Calculated properties

r2SCAN run on tetragonal KCuCl2 in I-42d finished: average volume per atom = 24.0 Å3/atom
r2SCAN run on monoclinic Ge4Sn2S4TeSe in Cm (remark: doubtful: it relaxed to a cell whose proportions differ from the given one's by over 8%) finished: average volume per atom = 24.5 Å3/atom
r2SCAN run on orthorhombic Pt3In4 in Cmmm finished: average volume per atom = 19.4 Å3/atom
HSE06 run on InAl3As2Sb2 in R3m, -1.5% biaxial strain in the (0001) plane finished: average volume per atom = 26.9 Å3/atom
rVV10 run on monoclinic PbBrI in C2/m finished: average volume per atom = 39.2 Å3/atom
MACE-MPA-0 (machine-learned potential) run on rhombohedral SrNiH6 in R-3m finished: average volume per atom = 9.6 Å3/atom
SCAN+rVV10 run on HgMg5S3Se3 in P3m1 finished: average volume per atom = 24.6 Å3/atom
optB86b-vdW run on tetragonal WPt2 in I4/mmm finished: average volume per atom = 15.6 Å3/atom
r2SCAN run on monoclinic Au2In2TeSe3 in C2 finished: average volume per atom = 28.8 Å3/atom
PET-MAD-S 1.6 (machine-learned potential) run on tetragonal RbLiBr2 in P4/nmm finished: average volume per atom = 31.0 Å3/atom [experiment: RbLiBr2 (Cmcm): volume = 31.56 Å³/atom (diffraction)]
PET-OMAD-S (machine-learned potential) run on SnSiO4 in P2/c finished: average volume per atom = 9.7 Å3/atom
rSCAN run on ScSe in F-43m finished: average volume per atom = 27.2 Å3/atom [experiment: ScSe (Fm-3m): volume = 20.09 Å³/atom (diffraction)]
PET-OMAD-S (machine-learned potential) run on monoclinic Ta3Mo5 in C2 finished: average volume per atom = 16.1 Å3/atom
MACE-MPA-0 (machine-learned potential) run on tetragonal GaAlN2 in P4/nmm, at 2.5 gigapascals finished: average volume per atom = 8.9 Å3/atom
r2SCAN run on rhombohedral Ga5Al2P3Sb4 in R3m finished: average volume per atom = 25.1 Å3/atom
r2SCAN+SOC run on tetragonal BaAg2Si2 in I4/mmm, biaxial ε∥ = +1%, (110) plane finished: average volume per atom = 22.0 Å3/atom
r2SCAN+SOC run on orthorhombic Hf2Nb2N3 in Imm2 finished: average volume per atom = 12.6 Å3/atom
HSE06 run on trigonal In4N3P in P3m1 finished: average volume per atom = 17.7 Å3/atom
r2SCAN run on orthorhombic KCuO in Cmcm finished: average volume per atom = 21.3 Å3/atom [experiment: KCuO (I-4m2): volume = 19.82 Å³/atom (diffraction)]
mBEEF run on cubic RhPtAl2 in Fm-3m finished: average volume per atom = 13.5 Å3/atom
r2SCAN run on monoclinic Rh2Co3Ni in C2/m, -1% [001] uniaxial strain finished: average volume per atom = 12.0 Å3/atom
PET-OMAD-S (machine-learned potential) run on tetragonal Zn2SeTe in I-42d finished: average volume per atom = 25.1 Å3/atom
PBEsol run on monoclinic tin(IV) oxide (SnO2) in C2/m finished: average volume per atom = 12.9 Å3/atom [experiment: SnO2 (P42/mnm): volume = 11.91 Å³/atom (diffraction)]
HISS run on hexagonal aluminium diboride (AlB2) in P6/mmm finished: average volume per atom = 8.3 Å3/atom
HSE06 run on L11 PtCu in R-3m finished: average volume per atom = 13.7 Å3/atom
HISS run on orthorhombic TiVNi6 in Cmmm finished: average volume per atom = 10.9 Å3/atom
r2SCAN+rVV10 run on monoclinic Bi2STeSe in P2/m finished: average volume per atom = 30.0 Å3/atom
PBEsol run on rhombohedral MgHfAs2 in R-3m finished: average volume per atom = 20.1 Å3/atom
r2SCAN-L run on Z-phase TaCrN in P4/nmm, biaxial ε∥ = +0.5%, (100) plane finished: average volume per atom = 11.2 Å3/atom
PET-OMAD-S (machine-learned potential) run on trigonal BaCaAg2P2 in P-3m1 finished: average volume per atom = 22.4 Å3/atom
r2SCAN run on monoclinic RbKCd2As2 in C2/m finished: average volume per atom = 31.0 Å3/atom
MACE-MPA-0 (machine-learned potential) run on tetragonal Mg6NiPtPd4 in I4/mmm, +1.6% [001] uniaxial strain (remark: doubtful: it relaxed to a cell whose proportions differ from the given one's by over 8%) finished: average volume per atom = 15.8 Å3/atom